Calculated properties

Within r2SCAN+rVV10, TiZr2Se3Te3 (space group #156) is found to have a crystallographic density Dx of 5.826 g/cm³, an average distance from each atom to its closest neighbor of 2.747 angstrom, a length of lattice vector a of 3.803 angstrom, a c-axis length of 19.34 angstrom and a mean Ti-site bond distance (CN = 6) of 2.614 angstrom.
Within HSE06, SrSn2Se3 (space group #71) (under uniaxial strain of +2.4% in the [010] direction, other dimensions fixed) is found to have a theoretical lowest direct bandgap of 1.227 eV, an energy relative to the unstrained structure of 5.242 meV per atom and a uniaxial normal stress (compression negative) of 2.510 GPa.
Nb2NiBi (space group P21/m) (-0.5% biaxial strain in the (010) plane) was studied in r2SCAN+SOC, where its atomic volume equals 18.2 A^3/atom.
RhCu2 (space group #63) was studied in PBEsol, where its formation energy equals 0.09 eV/atom.
CoNi2 (space group #12) was studied in PBEsol, where its length of lattice vector a equals 7.717 angstrom, its lattice parameter b equals 3.460 angstrom, its c-axis length equals 4.896 angstrom, its crystallographic density Dx equals 9.413 g/cm³, its average distance from each atom to its closest neighbor equals 2.426 angstrom and its conventional unit cell angle β equals 107.9 deg.
Within rev-vdW-DF2, SnS (space group Imm2) is found to have an atomic volume of 26.7 A^3/atom. In experiments on SnS (Pnma), the volume is 24.19 Å³/atom (diffraction).
YbPt (space group #221) was studied in HSE06, where its atomic volume equals 21.2 A^3/atom. In experiments on YbPt (Pnma), the volume is 20.63 Å³/atom (diffraction).
Within r2SCAN, SnPtS4 (space group #74) is found to have a formation energy of -0.49 eV/atom.
Cu2CoAl4 (space group P4/mmm) was studied in rev-vdW-DF2, where its density of states N(E) averaged over approximately EF ± 0.2 eV equals 0.419 states/eV per atom.
calcium astatide (CaAt2) (space group #164) (ε_biax = +1% in the (0001) plane) was studied in PET-MAD-S 1.6+D3(BJ) (machine-learned potential), where its atomic volume equals 42.5 A^3/atom.
Sc4PdCu2Ga (space group R-3m) (+1% biaxial strain in the (11-20) plane, other dimensions held) was studied in PET-OMAD-S (machine-learned potential), where its energy relative to the unstrained structure equals 2.277 meV per atom and its average in-plane stress (tensile positive) equals 2.079 GPa.
Within LDA, V8Ga4BC3 (space group #160) is found to have a density of states N(E) averaged over approximately EF ± 0.4 eV of 0.532 states/eV per atom.
Mn2CoS2O4 (space group #8) was studied in rVV10 (remark: doubtful), where its spin polarization near the Fermi level equals 82.49 %.
KInP2S7 (space group #5) (0.5 GPa) was studied in PBEsol, where its electron effective mass m* equals 1.19 mₑ.
Within HSE06, Cd2SeTe (space group #115) (under uniaxial strain of +3% in the [100] direction, other dimensions fixed) is found to have a theoretical band gap Eg of 0.91 eV.
KMnCl3 (space group Pm-3m) (-3% biaxial strain in the (111) plane) was studied in PBEsol+U, where its largest atomic spin magnetic moment equals 4.530 μB, its energy relative to the unstrained structure equals 8.303 meV per atom and its average in-plane stress (tensile positive) equals -1.821 GPa. When unstrained KMnCl3 (orthorhombic, Pnma) is measured, the ordered moment is 3.78 μB (for Mn, 1.4 K).
Sc2CuInO5 (space group #156) (6 GPa) was studied in PBEsol, where its theoretical band gap Eg equals 0.00 eV.
Within HSE06+D3(BJ), C2H9N4Se4P (space group Cc) is found to have a theoretical band gap Eg of 3.18 eV.
CaYAu2Ga4 (space group #38) was studied in PET-MAD-S 1.6 (machine-learned potential), where its atomic volume equals 19.3 A^3/atom.
TiZr2N (space group Immm) was studied in MACE-MPA-0 (machine-learned potential), where its G_Hill equals 63.82 GPa, its VRH-averaged elastic modulus E equals 164.6 GPa, its νH equals 0.290, its polycrystalline longitudinal sound velocity equals 6.041 km/s, its polycrystalline transverse sound velocity equals 3.286 km/s and its ΘD (elastic) equals 423.1 K.
Ni2GeO4 (space group Fd-3m) was studied in WC, where its atomic volume equals 9.9 A^3/atom.
Y3GaSe2 (space group #71) (6 GPa) was studied in PBEsol, where its density of states N(E) averaged over approximately EF ± 0.2 eV equals 0.223 states/eV per atom.
NiAs-type MgTe (space group P63/mmc) (-1% uniaxial strain along [1-100]) was studied in SCAN0, where its theoretical band gap Eg equals 2.48 eV. In the lab, unstrained MgTe (phase not stated) shows a band gap of 3.49 eV.
Within LDA, Fe3Ge2 (space group #166) (120° spin structure) is found to have a total magnetic moment per atom of 0.00 Bohr magnetons per atom. As measured, Fe1.5Ge (alloy, Ni2In type, P63/mmc) has a saturation moment per atom of 0.84 μB.